First-principles data

PBEsol gives Ga2AlPAs2 in I-4m2 (at 2 GPa) a calculated direct band gap of 1.396 eV.
HSE06 gives BeZnS2 in Pmn2_1 a calculated direct band gap of 3.881 eV.
PBE0 gives SnH in R-3m (remark: doubtful) a calculated direct band gap of 1.085 eV.
LDA (VWN) gives Ba5Sb2OTe in P4/mmm (on the lattice of Ba5Sb2OSe) a calculated direct band gap of 0.438 eV.
DD-r2SCANH predicts that CaHOF in R3m (+1.6% biaxial strain in the (0001) plane, other dimensions held) has a calculated direct band gap of 9.576 eV.
r2SCAN0+SOC predicts that Ag2SeO4 in Fddd (on the lattice of Ag2SO4) has a calculated direct band gap of 3.217 eV.
r2SCANh gives YSc2GaN4 in Cmmm a calculated direct band gap of 1.539 eV.
DD-RSH-CAM gives Rb3TlCl4 in I4/mmm (+1.5% biaxial strain in the (100) plane) a calculated direct band gap of 6.618 eV.
GLLB-SC gives ferroelectric LiNbO3 in R3c (+2% biaxial strain in the (0001) plane, other dimensions held) a calculated direct band gap of 6.077 eV. Measurements on unstrained LiNbO3 (R3c) find a smallest direct gap of 3.9 eV (single crystal, 298 K, direct transition).
WC gives BeCdSe2 in Cm a calculated direct band gap of 1.356 eV.
HSE06 predicts that AgCu2AsS4 in I-42m has a calculated direct band gap of 1.211 eV.
HSE06 predicts that KAuO2 in Cmcm (+1.5% biaxial strain in the (001) plane) has a calculated direct band gap of 3.745 eV.
PBEsol gives Ca2Cu4Te3Se in Cm a calculated direct band gap of 0.582 eV.
r2SCAN+SOC predicts that rutile SnO2 in P4_2/mnm has a calculated direct band gap of 1.777 eV. When it is measured, the band gap is 3.6 eV (300 K, optical).
EV93 gives YAgTe2 in C2/m a calculated direct band gap of 1.314 eV.
HSE06 gives Cu2CdPbSTe3 in Cm (on the lattice of Cu2CdGeSTe3) (remark: doubtful) a calculated direct band gap of 0.380 eV.
HSE06 gives TeO2 in Fdd2 (at 15 GPa) a calculated direct band gap of 5.203 eV. In the lab, TeO2 (alpha-TeO2 (paratellurite), P41212) at ambient pressure shows a smallest direct gap of 3.79 eV (powder, diffuse reflectance spectroscopy).
HSE06+D3(BJ) predicts that SiP in R3m (at 4 GPa) (remark: doubtful: the gap is so narrow that the bands may be crossed or inverted) has a calculated direct band gap of 2.489 eV. When SiP (Cmc21) at ambient pressure is measured, the band gap is 1.71 eV.
HSE06 predicts that chalcopyrite ZnSiAs2 (at 1 GPa) has a calculated direct band gap of 1.773 eV. In experiments on ZnSiAs2 (chalcopyrite, I-42d) at ambient pressure, the smallest direct gap is 2.12 eV (300 K, A transition, pseudodirect material).
MS2 predicts that YVSe4 in I4_1/a has a calculated direct band gap of 0.427 eV.
DD-r2SCANH predicts that RbNaAuBi in Ama2 has a calculated direct band gap of 1.371 eV.
DD-PBE0 predicts that ScNbO4 in C2/m has a calculated direct band gap of 5.717 eV. When ScNbO4 (monoclinic wolframite-type, P2/c) is measured, the band gap is 4.8 eV (powder, UV-vis diffuse reflectance).
HSE06 predicts that zinc-blende AlAs (+3.6% shear strain between [001] and [110]) has a calculated direct band gap of 2.688 eV. Measurements on unstrained AlAs (cubic, F-43m) find a smallest direct gap of 2.95 eV.
WC gives Rb2AuCuSe2 in C2/m (+2% uniaxial strain along [001]) a calculated direct band gap of 1.449 eV.
TM predicts that Rb2ScAgCl6 in Fm-3m has a calculated direct band gap of 3.209 eV.
PBEsol gives cubic BAs in F-43m (+1.8% shear strain between [110] and [001]) a calculated direct band gap of 3.012 eV. Experiment gives unstrained BAs (zinc blende, F-43m) a smallest direct gap of 4.12 eV (300 K, spectroscopic ellipsometry).
PBEsol predicts that K2CsI2Br in Immm has a calculated direct band gap of 3.697 eV.
HSE06 predicts that Ga2B2AsP3 in Pm (on the lattice of Al2B2AsP3) has a calculated direct band gap of 1.232 eV.
HSE06 gives tetragonal ZrO2 (+1% uniaxial strain along [001]) a calculated direct band gap of 5.836 eV. Experiment gives ZrO2 (tetragonal, P42/nmc) a smallest direct gap of 5.87 eV (film, nanostructure, 5 nm layers in Al2O3 nanolaminate, Al2O3 absorption subtracted, optical transmission and reflection).
LDA predicts that SrBr3 in P-1 has a calculated direct band gap of 1.879 eV.
DD-r2SCANH gives TiHfO4 in I4_1/a (on the lattice of TiGeO4) a calculated direct band gap of 6.031 eV.
LDA predicts that TlInCd2F4Cl2 in I4mm (at 1 GPa) has a calculated direct band gap of 2.020 eV.